{"compound": "Pb2SeTe", "space_group": "R-3m", "system": "-1% biaxial strain in the (0001) plane", "method": "revPBE", "theoretical energy band gap [eV]": 0.53, "experimental value": "unstrained PbSe0.5Te0.5 (alloy, Fm-3m): band gap = 0.3 eV (300 K, optical gap)"}
{"compound": "CuAu-I ordered In0.5Ga0.5As", "space_group": "P-4m2", "method": "LAK", "theoretical energy band gap [eV]": 0.47, "experimental value": "In0.5Ga0.5As (alloy, F-43m): band gap = 0.75 eV"}
{"compound": "TaW", "space_group": "Cmmm", "system": "biaxially strained by -2.4% in the (100) plane", "method": "DFT (r2SCAN)", "theoretical energy band gap [eV]": 0.00}
{"compound": "ReMoS4", "system": "sheet", "method": "DFT (PBE)", "theoretical energy band gap [eV]": 0.00}